Computed values

lead dibromide in P63mc, #186, sheet, 2-layer stack by r²SCAN+rVV10 → ionization potential 7.2 eV
w-boron nitride(10-10) slab in P63mc, #186, film thickness 11.0 Å by GGA-PBEsol → electron affinity (EA) 2.7 eV [lab value: BN (cubic, F-43m): electron affinity = -0.3 eV]
FeCu3(110) slab in P4/mmm, #123, film thickness 3.6 Å by DFT-LDA (remark: doubtful: it includes the strain energy of another functional's geometry) → E_surf 2.5 J/m²
Mg3Sn in P63/mmc, #194, neutral antisite tin on the magnesium sublattice, Sn-rich limit, 24-atom supercell by GGA-PBEsol → formation energy -0.2 eV
Pd3In, (100) film, t_film ≈ 8 Å, surface ∥ parent {110}_tet, Mg replacing the outermost In by GGA-PBEsol → WF 4.6 eV
Si3GeC2 in Cm by GGA-PBE (remark: doubtful) → DOS near EF (about ±0.4 eV) 0.155 states/eV per atom
K2CdSiSe4(100) slab in I-4, #82, film thickness 7.5 Å by GGA-PBE → average nearest-neighbor distance 2.583 Å, distance between the top and bottom atomic planes of the slab 6.249 Å, minimum atomic pair distance r_min 2.210 Å
NiZn, (110) film, ≈8 Å thick, Zn → Pt substitution at the outermost Zn sites by BLYP (remark: doubtful) → DOS near EF (about ±0.2 eV) 1.149 states/eV per atom, spin polarization near the Fermi level -25.02 %
WMoS3Se in P3m1, #156, tantalum atom occupying a tungsten lattice site, 1/4 substitution by rev-vdW-DF2 → substitution energy -0.8 eV
ordered Ta0.5Nb0.5P in Imm2, #44, neutral antisite tantalum on the niobium sublattice, in-plane biaxial strain of -2%, (001)-oriented ({001} in the tetragonal setting), supercell size 36 atoms by GGA-PBE → average displacement of first-nearest-neighbor atoms away from the defect site 0.001 Å, largest displacement of a host atom 0.005 Å
wurtzite MgTe in P63mc, (10-10) surface, 4.0 Å film by DFT-LDA → ionization potential 6.0 eV
ordered Mg0.25Zn0.75O in P3m1, #156, lithium atom occupying a zinc lattice site (site 2 of 3), -2% biaxial strain in the (0001) plane, 1/12 doping by GGA-PBEsol → substitution energy 0.4 eV
MgZn2O3 in P3m1 by revPBE → calculated widest DOS gap near the Fermi level EF 1.541 eV, calculated gap between the highest occupied and lowest unoccupied levels 1.541 eV [lab value: MgZn2O3 (alloy, P63mc): band gap = 3.99 eV (film, optical transmission)]
SnSi5C6 in P3m1, #156, neutral hydrogen in an interstitial position, pure-element reservoirs, 48-atom supercell by GGA-PBEsol → formation energy 1.9 eV
TiSnS4 in C2/m, #12, sheet, 1L by DFT-LDA → formation energy -0.9 eV atom⁻¹
WC-type vanadium mononitride by WC (remark: doubtful) → DOS near EF (about ±0.2 eV) 0.145 states/eV per atom